DFT (r2SCAN) predicts that B2 C1 Ni2 Pr1 in I4/mmm has a resistivity at 300 K of 16.0 μΩ cm. In experiments on B2 C1 Ni2 Pr1 (I4/mmm), the resistivity is 33 μΩ cm (single crystal, in the basal plane, 295 K, dc four-probe). DFT (r2SCAN) gives the O 1s core level of Sr3YRhO6 in R-3c (reference: IrO2, in space group 136) a binding energy from the valence band top of 528.88 eV, a binding energy shift of -1.12 eV, an initial state part of the shift of -2.39 eV and a screening part of the shift of 1.27 eV. DFT (r2SCAN) gives NaBa4CuO4(CO3)2 in I-42m a static dielectric constant of 12.5. DFT (r2SCAN) predicts that Fe6 Ga5 in C2/m has a rms displacement along one axis at 0 K (Fe) of 0.043 Å and a rms displacement along one axis at 0 K (Ga) of 0.043 Å.